Calculated properties

Within PBEsol, a (11-20)-oriented CrPtTe2 surface (space group P-3m1) (8.3 Å thick) is found to have a calculated band gap E_g of 0.00 eV.

A 2D slab of WSSe (space group R3m) (2L) was studied in HSE06@PBE, where its calculated band gap E_g equals 1.47 eV. In experiments on WSSe (R3m), the optical gap is 1.84 eV (film, 1 layer, photoluminescence band centre).

MgSnSSe (space group R3m) was studied in HSEsol, where its calculated band gap E_g equals 0.69 eV.

Within rev-vdW-DF2, a (11-20)-oriented film of HfB2 (roughly 8 Å in thickness, outermost Hf sites occupied by Mg) is found to have a calculated band gap E_g of 0.00 eV.